Computed values

DFT-HSE06 gives orthorhombic ZrNbFe₂P₂ in Pmn2₁, orthorhombic a V/N of 12.9 A^3/atom.
DFT-PBEsol predicts that trigonal AcRuCoO₆ in P312, trigonal (-2% biaxial strain in the (10-10) plane) has a V/N of 12.6 A^3/atom.
r2SCAN+SOC gives trigonal AuNi₂InSn₄ in P-3m1, trigonal (+0.5% biaxial strain in the (11-20) plane) a density of states within about 0.2 eV of the Fermi energy of 0.405 states/eV per atom.
LMBJ gives tetragonal Ca₂ZrTiN₄ in P4mm, tetragonal a directional harmonic mean hole mass ⟨1/m_h*⟩⁻¹ of 0.710 m0.
DFT-HSE06 predicts that orthorhombic AuCu₅Sn₂ in Pmm2, orthorhombic has a theoretical band gap E_g of 0.00 eV.
DFT-r2SCAN predicts that orthorhombic Rh₅Al₃ in Cmmm, orthorhombic (+2% biaxial strain in the (010) plane) has a distance from rhodium to the furthest atom in its first coordination sphere of 3.250 angstrom and an out-of-plane strain normal to (010) of -1.810 %.
PET-OMAD-S (machine-learned potential) predicts that monoclinic Hf₂CoNi₃Si₄ in Cm, monoclinic (+0.75% shear strain between [001] and [010]) has a strain energy per atom of 0.165 meV/atom and a τ of 0.534 GPa.
MACE-MPA-0 (machine-learned potential) predicts that cubic BaBiO₃ in Pm-3m, cubic (at 4.5 GPa) has a V/N of 16.7 A^3/atom. In the lab, BaBiO3 (C2/m) at ambient pressure shows a volume of 16.42 Å³/atom (diffraction).
DFT-HSE06 predicts that Ag2InAsS4 in Aem2 (remark: doubtful: the cells may differ in a second way, such as a distortion that only some of them made, so their differences needn't come from the stated change) has a theoretical band gap E_g of 2.33 eV.
DFT-PBEsol gives monoclinic Ag₂Cd₂InGa in Pm, monoclinic (+3.6% biaxial strain in the (001) plane) a density of states within about 0.2 eV of the Fermi energy of 0.342 states/eV per atom, a strain energy per atom of 13.39 meV/atom and a mean in-plane stress σ_∥ (positive = tensile) of 2.818 GPa.
DFT-r2SCAN predicts that trigonal LaZrNi₂Ge₂ in P-3m1, trigonal has an E_form of -0.82 eV/atom.
rVV10 predicts that monoclinic Pd₂TeSeO₆ in Cm, monoclinic (-1% uniaxial strain along [010]) has a V/N of 15.0 A^3/atom.